Simulation summary

- Li2Ag5 (space group C2/m): PET-OMAD-S (machine-learned potential) Voigt–Reuss–Hill shear modulus 29.98 GPa, VRH Young's modulus 78.24 GPa
- CaZn₂As₂ (calcium zinc arsenide) (space group P3̄m1, trigonal), Al-for-Zn substitution, site fraction 1/12: DFT (r2SCAN) substitutional energy 0.57 eV
- ordered In₀.₅Ga₀.₅S₀.₅Se₀.₅, sheet: DFT (r2SCAN) (remark: doubtful) ionization energy 6.10 eV
- BaZrP2O8 (space group P-3m1), Ge substituting for P, 1 in 6: PET-OMat-S (machine-learned potential) substitutional energy 4.38 eV
- nickel: DFT (PBEsol) electronic DOS in a window of about ±0.4 eV centered on the Fermi energy 1.509 states/eV per atom, spin polarization around the Fermi energy -66.70 %, Voigt–Reuss–Hill shear modulus 110.6 GPa, VRH Young's modulus 286.1 GPa, C11 323.3 GPa, C12 184.3 GPa [experimental value: shear modulus 80 GPa, Young's modulus 207 GPa (fcc, average), C11 247 GPa (fcc), C12 154.9 GPa (fcc, 298 K)]
- marcasite-type copper diselenide, (100)-oriented surface, 9.9 Å thick film: DFT (PBEsol) mean nearest-neighbour distance 2.384 Å, slab thickness d between the centres of the outermost atoms 9.310 Å, minimum atomic pair distance r_min 2.352 Å
- CdHgTe2 (space group P3m1), (11-20) surface, 9.2 Å film: DFT (r2SCAN) EA 3.97 eV
- ordered InGa₀.₅Al₀.₅O₃ (space group P6̄m2, hexagonal), neutral O vacancy defect (next to 3 Al), supercell size: 30 atoms, reference: pure elements: DFT (PBE) formation energy E_f 5.96 eV
- MoWTaAsP₂ (space group Cm, monoclinic): SevenNet-l3i5 (machine-learned potential) V/N 15.7 Å^3/atom
- HfNb₂Mo₃N₆ (hafnium niobium molybdenum nitride) (space group P6̄m2, hexagonal): DFT (PBE) electronic DOS in a window of about ±0.4 eV centered on the Fermi energy 0.466 states/eV per atom
- ordered Cd₀.₅Zn₀.₅S₀.₇₅Se₀.₂₅ (space group P3m1, trigonal): hybrid DFT (HSE06) theoretical widest band gap in the vicinity of the Fermi level 1.896 eV, theoretical HOMO-LUMO gap 1.896 eV
- In2GaAl3P3As3 (space group Cm): PET-OMAD-S (machine-learned potential) V/N 23.2 Å^3/atom
- CrF2 (space group P21/c), (001) surface, 4.7 Å film: DFT (PBEsol) mean nearest-neighbour distance 1.959 Å, slab thickness d between the centres of the outermost atoms 3.635 Å, minimum atomic pair distance r_min 1.924 Å
- wurtzite GaP (space group P63mc): DFT (PBEsol) V/N 20.1 Å^3/atom [experimental value: GaP (F-43m): volume 20.24 Å³/atom (diffraction)]
- GeBiSbTe₄, As-for-Te substitution (next to 3 Bi and 3 Sb) in a sheet, doped with 25% arsenic: DFT (PBEsol) theoretical widest band gap in the vicinity of the Fermi level 0.561 eV, theoretical HOMO-LUMO gap 0.000 eV
- marcasite iron ditelluride (space group Pnnm, orthorhombic), Co-for-Fe substitution, doped with 25% cobalt: rSCAN electronic DOS in a window of about ±0.4 eV centered on the Fermi energy 0.540 states/eV per atom
- Ga₂AlAs₃ (gallium aluminum arsenide) (space group Imm2, orthorhombic), neutral native Ga interstitial, supercell size: 30 atoms, reference: pure elements: BLYP (remark: doubtful: it includes the strain energy of another functional's geometry) formation energy E_f 3.17 eV
- body-centered tetragonal indium metal, (110)-oriented surface, 4.9 Å thick film: DFT (r2SCAN) theoretical VBM–CBM gap 0.00 eV [experimental value: bulk In (I4/mmm): band gap 0 eV (a metal, no gap)]
- silver monochloride, (001) film, ca. 11 Å thick, outermost silver exchanged for copper: DFT (r2SCAN) theoretical VBM–CBM gap 0.86 eV
- ordered In₀.₅Al₀.₅P (space group P3m1, trigonal): DFT (PBEsol) length of lattice vector a 3.996 Å, lattice constant c 6.582 Å
- SrPd₂As₂ (strontium palladium arsenide) (space group I4/mmm, tetragonal): SevenNet-0 (machine-learned potential) V/N 20.5 Å^3/atom
- PdPtSe₂S₂ (space group P2₁/c, monoclinic), (010)-oriented surface, 5.6 Å thick film: DFT (PBE) theoretical VBM–CBM gap 0.26 eV
- ordered HgSe₀.₈Te₀.₂ (space group I4̄m2, tetragonal), (100)-oriented surface, 6.6 Å thick film: DFT (PBEsol) EA 4.57 eV
- Pb2Si2Ge3C (space group Fmm2): DFT (PBEsol) electronic DOS in a window of about ±0.4 eV centered on the Fermi energy 0.333 states/eV per atom
- rock-salt NaF (space group Fm-3m), neutral H interstitial, 32-atom cell: HSE06@PBE (remark: doubtful) theoretical widest band gap in the vicinity of the Fermi level 4.211 eV [experimental value: undoped NaF (Fm-3m): band gap 11.5 eV (approximate value)]
- Pt2AuAg (space group C2/m), (010) surface, 5.6 Å film: EAM (force field) surface energy γ 1.72 J m-2
- W2MoSi6 (space group C222): DFT (PBE) (remark: without LO-TO splitting) highest Γ-point phonon frequency 412 cm^-1
- TaVN₂ (tantalum vanadium nitride) (space group P6̄, hexagonal): PET-OMat-S (machine-learned potential) ΔHf -1.11 eV atom⁻¹
- Zr₃TaTe₈ (zirconium tantalum telluride) (space group P2/m, monoclinic), sheet, 2L: PBE+D3(BJ) mean nearest-neighbour distance 2.846 Å, out-of-plane distance between the outermost atoms 10.31 Å, average interlayer distance d 6.567 Å
- CoNiSi₂ (cobalt nickel silicide) (space group Pmc2₁, orthorhombic), As-for-Si substitution (next to 4 Co, 2 Ni and 2 Si), site fraction 1/16: MACE-MPA-0 (machine-learned potential) substitutional energy 0.63 eV
- lutetium(III) fluoride (space group P3̄m1, trigonal): PET-OMAD-S (machine-learned potential) V/N 14.0 Å^3/atom
- columbium: DFT (r2SCAN) V/N 18.3 Å^3/atom [experimental value: volume 18.07 Å³/atom (diffraction)]